First-principles data

r²SCAN gives a neutral yttrium vacancy (11-fold site) in Y₆NiSb₂ in P-62m, No. 189 (27-atom cell, from the pure elements) (remark: doubtful) an E_f of 1.99 eV.
HSE gives a tellurium-for-selenium substitution in a sheet of Mg₂SeI₂ (1 in 9) an EA of 3.27 eV.
DD-r2SCANH gives a lead-for-indium substitution in InNbO₄ (indium niobate) in C2/m, No. 12 (1 in 6) a calculated energy gap between occupied and unoccupied states of 2.071 eV, a total spin moment per cell of 1 Bohr magnetons and a largest single-site spin moment (m_max) of 0.205 Bohr magnetons.
GGA-PBEsol gives a lead-for-tin substitution in YRh₂Sn in P4/mmm, No. 123 (1 in 8) a DOS within ~0.4 eV of EF of 0.589 states/eV per atom.
GGA-PBEsol gives a (100) surface slab of LuFe₄Ge₂ (about 10 Å thick, with Pb for the outermost Ge) a mean nearest-neighbour distance of 2.402 Å, a geometric thickness (center to center of the outermost atoms) of 11.53 Å and a minimum distance d_min from a substitution site to any atom in the rest of the slab of 2.667 Å.
GGA-PBEsol predicts that Cu₂Ga₆AsP₃Te₄ in Fmm2, No. 42 (remark: doubtful: the gap is so narrow that the bands may be inverted) has a conduction-band effective mass of 0.17 m0.
HISS gives a sheet of SnS in Cmc21 (2 layers) a calculated Eg of 2.18 eV. Experimentally, SnS (Pnma) has an optical gap of 1.41 eV (film, 4 layers, 1.8 nm, optical absorbance).
LC-ωPBE predicts that a titanium-for-rhodium substitution in Rb₃RhF₆ in P-1, No. 2 (1 in 4) has a calculated maximum bandgap in the neighbourhood of the Fermi energy of 8.453 eV, a calculated energy gap between occupied and unoccupied states of 8.453 eV, a total spin moment per cell of 1 Bohr magnetons and a largest single-site spin moment (m_max) of 0.764 Bohr magnetons.
BEEF-vdW gives TiNiAl₂ in P3m1, No. 156 (remark: doubtful: it includes the strain energy of another functional's geometry) a formation energy per atom of -0.21 eV/atom.
BEEF-vdW predicts that the (110) surface of Rh2Pt3 in I4/mmm (3.9 Å film) (remark: doubtful) has a DOS within ~0.2 eV of EF of 1.678 states/eV per atom.
r²SCAN gives a platinum-for-titanium substitution (12-fold site) in Ti₅Se₄ in I4/m, No. 87 (1 in 15) a ΔE_sub of 0.29 eV.
r2SCAN+SOC predicts that a (10-10) slab of BaRh₂Zn in R-3m, No. 166 (7.7 Å film) has a work function of 3.36 eV.
r²SCAN predicts that neutral antisite scandium on the yttrium sublattice (site 3 of 3) in Y₃Sc₅N₈ in P2/m, No. 10 (32-atom cell) has an average outward displacement of the defect's nearest neighbors of -0.062 Å and a maximum host-atom displacement of 0.065 Å.
GGA-PBEsol gives a (100) slab of La₃Pd in Pnma, No. 62 (10.8 Å film) a calculated Eg of 0.00 eV.
HSE gives GaBAs₂ in P3m1, No. 156 a formation energy per atom of -0.04 eV/atom.
DFT-LDA gives Nb2VAu2 in I4/mmm a DOS within ~0.4 eV of EF of 0.742 states/eV per atom.
HSE gives TaV5W6 in Immm (remark: doubtful: it includes the strain energy of another functional's geometry) a formation energy per atom of -0.07 eV/atom.
GGA-PBEsol predicts that Zn₂CuAg in Imma, No. 74 has a DOS within ~0.4 eV of EF of 0.265 states/eV per atom and a highest phonon frequency at q = 0 for the cell used in the calculation of 236.0 cm⁻¹.
MACE-MPA-0 (machine-learned potential) predicts that Ti₄AlC₂O in Amm2, No. 38 has a V/N of 11.9 Å³/atom.
r²SCAN predicts that a (10-11) surface slab of Zn₄Al (about 10 Å thick ({733} on the underlying cubic axes), with Ag for the outermost Zn) has a work function of 4.27 eV.
r2SCAN+D4 predicts that Se substituting for N (site 2 of 2) in orthorhombic MgSiN2 in Pna21 (6.25% Se) has a total spin moment per cell of 1 Bohr magnetons and a largest single-site spin moment (m_max) of 0.129 Bohr magnetons.
rVV10 gives SrTl₂O₂ in R-3m, No. 166 (remark: doubtful) a direction-averaged hole mass mh (harmonic mean) of 0.484 m0.
DFT-LDA gives Al₅InGa₆O₁₈ in P1, No. 1 a calculated Eg of 2.87 eV.
r²SCAN gives a (001) slab of RbTlAu₂I₄ in I222, No. 23 (8.7 Å film) a surface energy of 0.10 J m-2.
r2SCAN+rVV10 predicts that a nanosheet of ScInS₃ in P2₁/m, No. 11 (2 layers) has an IP of 6.72 eV.
MACE-MPA-0 (machine-learned potential) predicts that neutral interstitial carbon in PdNi₃In₆ in P3m1, No. 156 (30-atom cell, from the pure elements) has an E_f of 3.05 eV.
r2SCAN+rVV10 predicts that an iron-for-tin substitution in Sn₆SiO₈ in I-4m2, No. 119 (1 in 12) has a total spin moment per cell of 4 Bohr magnetons and a largest single-site spin moment (m_max) of 3.170 Bohr magnetons.
GGA-PBEsol predicts that Li substituting for Zr in rock-salt ZrN in Fm-3m (3.7% Li) has a DOS within ~0.4 eV of EF of 0.282 states/eV per atom.
GGA-PBEsol predicts that a neutral strontium vacancy (site 1 of 2) in Sr₈AuAs₅ in I-4, No. 82 (28-atom cell) (remark: doubtful: the moment doesn't fit the electron count, so bands are partly filled on this k-mesh) has a total spin moment per cell of 0.772 Bohr magnetons and a largest single-site spin moment (m_max) of 0.104 Bohr magnetons.
HISS predicts that the (110) surface of Ti2Ru5Al3 in P2/m (5.5 Å film) has a work function of 3.67 eV.
r²SCAN gives a neutral oxygen vacancy (3-fold site) in KHfO₃ in C2/m, No. 12 (40-atom cell) a calculated maximum bandgap in the neighbourhood of the Fermi energy of 1.907 eV and a calculated energy gap between occupied and unoccupied states of 1.907 eV.
r²SCAN gives a (110) slab of Ca₂Zn₃Ge in Pmc2₁, No. 26 (7.6 Å film) a work function of 4.24 eV.